{"formula": "FeB-type MnB", "sg": "Pnma", "xc": "MACE-MPA-0 (machine-learned potential)", "V/N [Å^3/atom]": 8.0, "experiment": "volume = 8.58 Å³/atom (diffraction)"}
{"formula": "tetragonal CsO₂(100) slab", "sg": "#139", "case": "8.9 Å thick film", "xc": "optB86b-vdW", "density of states within about 0.2 eV of the Fermi energy [states/eV per atom]": 2.156}
{"formula": "ZrOSe", "sg": "P4/nmm", "case": "(100) surface, 3.6 Å film", "xc": "DFT (r2SCAN)", "ionization potential (IP) [eV]": 5.91}
{"formula": "AgLiCl₂(101̄0) slab", "sg": "#166", "case": "8.6 Å thick film", "xc": "revTPSS", "E_vac − E_CBM [eV]": 3.83}
{"formula": "NbNiAl₂(100) slab", "sg": "#119", "case": "9.4 Å thick film", "xc": "DFT (PBE)", "remark": "doubtful: it includes the strain energy of another functional's geometry", "surface energy σ [J/m2]": 1.81}
{"formula": "ordered Sb₂Se₀.₅Te₂.₅", "sg": "#12", "xc": "PET-OMat-S (machine-learned potential)", "remark": "doubtful: it relaxed to a cell whose proportions differ from the given one's by over 8%", "frequency of the lowest Γ-point optical mode (negative values denote imaginary frequencies) [1/cm]": 39.82}
{"formula": "Al5P2As3", "sg": "I-4m2", "xc": "SCAN", "harmonic average of the effective mass of holes over crystal directions [mₑ]": 0.300}
{"formula": "anduoite (RuAs₂)", "case": "iridium at the ruthenium position (Ir_Ru), 1/8 substitution", "xc": "DFT (PBEsol)", "unit cell dimension a [Å]": 5.436, "lattice parameter b [Å]": 6.166, "c lattice constant [Å]": 2.980, "average distance from the impurity site to the 6 nearest atoms [Å]": 2.484, "lattice volume change on a per-atom basis [%]": 0.421}